Simulation summary

SrV2(PO4)2·2H2O in C2/m; r²SCAN+U; me* (20° from [001]) 0.49 m_e; effective mass of electrons along the crystallographic b axis 0.51 m_e; conduction-band effective mass 20° off the bc-plane normal 0.55 m_e
Ca2Rh2As in Fdd2; r²SCAN; unscreened plasma energy of the conduction electrons 2.05 eV; minimum unscreened plasma energy over polarizations 1.69 eV; lowest plasmon frequency 10.86 eV; solar absorptance αs (opaque) 51 %; visible light transmittance of a 10 nm film 34 %; hyperbolic bandwidth 0.00 eV
HoZn3 in Pnma; r²SCAN; E_form -0.41 eV per atom
Hf3TiIn in Cmcm; r²SCAN; Ti-site Vzz -1.30 ×10²¹ V/m²; electric field gradient asymmetry η at the titanium nucleus 0.93; abs(CQ) for Ti 7.76 MHz; highest nuclear quadrupole resonance frequency of titanium 1.51 MHz; In-site Vzz 6.88 ×10²¹ V/m²; electric field gradient asymmetry η at the indium nucleus 0.60
KNiBr4 in P-1; r²SCAN+U+rVV10; Ni magnetic moment 1.45 μB
TlScS2 in P63/mmc; GW (G₀W₀@r²SCAN); calculated minimum vertical gap between the valence and conduction bands 3.14 eV; quasiparticle weight at the valence band maximum 0.77; spectral weight of the quasiparticle peak at the CBM 0.80; calculated band gap with SOC 1.66 eV; calculated direct gap Eg,dir with spin-orbit coupling included 3.12 eV; vs observed: band gap = 1.51 eV (optical)
Ba3Pt2Sb4 in C2/m; r²SCAN+rVV10; small-sphere absorption in water over the 400–700 nm range 14 μm²/μm³; small-sphere absorption in water over the 700–1350 nm range 4.3 μm²/μm³
RbPbScBr6 in P-31c; r²SCAN+rVV10; valence-band separation Ev1 − Ev2 0.00 eV
Hf6ON2 in P-31m; r²SCAN; Hf 5d orbital occupancy per atom 2.8; band center ε_5d − EF of occupied Hf states -2.14 eV; O 2p orbital occupancy per atom 4.8; band center ε_2p − EF of occupied O states -7.07 eV; N 2p orbital occupancy per atom 4.1; band center ε_2p − EF of occupied N states -5.18 eV
Mn5SnCl12 in C2/m, Mössbauer signal from 119Sn nuclei; r²SCAN+rVV10; isomer shift (IS) at the Sn site relative to CaSnO3 or SnO2 4.41 mm/s; QS(Sn) -0.26 mm/s; Sn-site Vzz 3.14 ×10²¹ V/m²; electric field gradient asymmetry η at the tin nucleus 0.01
Y2InTe4 in Fd-3m; HSE; calculated band gap with SOC 0.00 eV
La3Ni2Ga3 in C2/m; r²SCAN; interband contribution to ε2 at 3 eV 12; interband contribution to ε2 at 5 eV 6.9